YLiO<sub>2</sub> [#166]; HSE06+BSE; E<sub>b</sub> (lowest direct exciton) 0.694 eV; lowest bright exciton energy 4.293 eV; E<sub>onset</sub> (α = 10 μm⁻¹) 4.123 eV; reflectance (589 nm) 10.25 %; real refractive index (589 nm) 1.942
ZrRhNiCu [#47]; hybrid DFT (HSE06); theoretical band gap E<sub>g</sub> 0.00 eV
In<sub>3</sub>BP<sub>3</sub>Sb [#38]; DFT-PBEsol; CBM effective mass 0.06 m_0
TiTa2Si2C5 [P3m1]; HSEsol; elastic tensor component C<sub>33</sub> 418.5 GPa; elastic tensor component C<sub>44</sub> 61.35 GPa; Hill-averaged Poisson ratio 0.310; longitudinal wave speed c<sub>L</sub> in a polycrystal 6.940 km s⁻¹; polycrystalline transverse sound velocity 3.642 km s⁻¹; Θ<sub>D</sub> (elastic) 528.2 K
Cs<sub>2</sub>Mg<sub>2</sub>PAs [#99]; hybrid DFT (HSE06); theoretical band gap E<sub>g</sub> 1.95 eV
WPd<sub>3</sub>Cu<sub>2</sub> [#123]; PET-OMAD-S (machine-learned potential); softest optical mode frequency at q = 0 (negative if unstable) 79.29 cm-1
HfZrSnSe<sub>6</sub> [#149]; HSE06+D3(BJ); theoretical band gap E<sub>g</sub> 0.32 eV
PbCdSnS<sub>3</sub> [#156], (0001) biaxial strain, ε = +0.75%; DFT (r2SCAN); strain energy E<sub>s</sub> 0.773 meV atom⁻¹; mean in-plane stress σ<sub>∥</sub> (positive = tensile) 0.704 GPa
In7P2As2Sb3 [I-4m2]; DFT (r2SCAN); softest optical mode frequency at q = 0 (negative if unstable) 31.56 cm-1; mean κ<sub>lat</sub> (T = 300 K) 9.959 W/(m·K); isotopically pure lattice thermal conductivity κ<sub>pure</sub> at 300 K, averaged over x, y and z 9.989 W/(m·K)
ZrTi<sub>2</sub>Cu [#123]; DFT-PBEsol; K<sub>0</sub> 121 GPa
Ba<sub>2</sub>Bi<sub>2</sub>O<sub>2</sub>Te<sub>2</sub>S [#12]; DFT (r2SCAN); frequency of the highest optical mode at Γ in the computed cell 517.0 cm-1; excess enthalpy over a mechanical mixture of C2/m Ba<sub>2</sub>Bi<sub>2</sub>O<sub>2</sub>S<sub>3</sub> and C2/m Ba<sub>2</sub>Bi<sub>2</sub>O<sub>2</sub>Te<sub>3</sub> -12.61 meV atom⁻¹
hexagonal Ni<sub>3</sub>N, (10-10) biaxial strain, ε = +1.2%; DFT (r2SCAN) (remark: without LO-TO splitting); top zone-centre optical mode 622 cm-1
YCu<sub>4</sub>Zn<sub>2</sub> [#139]; HSE03; theoretical band gap E<sub>g</sub> 0.00 eV
InSiO<sub>3</sub> [#162]; DFT (LDA); elastic tensor component C<sub>33</sub> 180.8 GPa; elastic tensor component C<sub>44</sub> 41.50 GPa; frequency of the highest optical mode at Γ in the computed cell 870.4 cm-1; Hill-averaged Poisson ratio 0.314; longitudinal wave speed c<sub>L</sub> in a polycrystal 6.582 km s⁻¹; polycrystalline transverse sound velocity 3.430 km s⁻¹
WV [#221]; DFT-PBEsol; formation energy per atom -0.08 eV/atom
Ca2HfTiSb4 [P2/m]; DFT-PBEsol; formation energy per atom -0.71 eV/atom
Mg<sub>2</sub>SiO<sub>4</sub> [#164], (0001) biaxial strain, ε = +3%; DFT-PBEsol; atomic volume 11.0 Å3/atom; vs measured: unstrained Mg2SiO4 (Pnma): volume 10.37 Å³/atom (295 K, diffraction)
MgAl<sub>2</sub>S<sub>4</sub> [#111]; DFT-PBEsol; atomic volume 21.5 Å3/atom; vs measured: MgAl2S4 (Pnma): volume 19.10 Å³/atom (diffraction)
Ba<sub>6</sub>BiSb<sub>2</sub>Br<sub>3</sub> [#12]; DFT (LDA) (remark: doubtful: it includes the strain energy of another functional's geometry); excess enthalpy over a mechanical mixture of R-3m Ba<sub>2</sub>SbBr and R-3m Ba<sub>2</sub>BiBr 0.337 meV atom⁻¹
Al<sub>2</sub>B<sub>3</sub>N<sub>5</sub> [#119], at a pressure of 10 GPa; DFT-PBEsol (remark: without LO-TO splitting); top zone-centre optical mode 1152 cm-1
Ta<sub>2</sub>MnFeRu<sub>4</sub> [#139]; DFT (r2SCAN); Hill-averaged Poisson ratio 0.295; longitudinal wave speed c<sub>L</sub> in a polycrystal 5.644 km s⁻¹; polycrystalline transverse sound velocity 3.045 km s⁻¹; Θ<sub>D</sub> (elastic) 413.9 K
BaBiAsO<sub>6</sub> [#149]; DFT (LDA); CBM effective mass 0.47 m_0
Sn<sub>2</sub>Pb<sub>3</sub>Se<sub>2</sub>Te<sub>3</sub> [#160], -2.4% strain along [1-100], no Poisson relaxation; DFT-PBEsol; softest optical mode frequency at q = 0 (negative if unstable) 34.86 cm-1
BaTiN2 (barium titanium nitride) [I-42d], 20 GPa; PET-MAD-S 1.6 (machine-learned potential); atomic volume 14.5 Å3/atom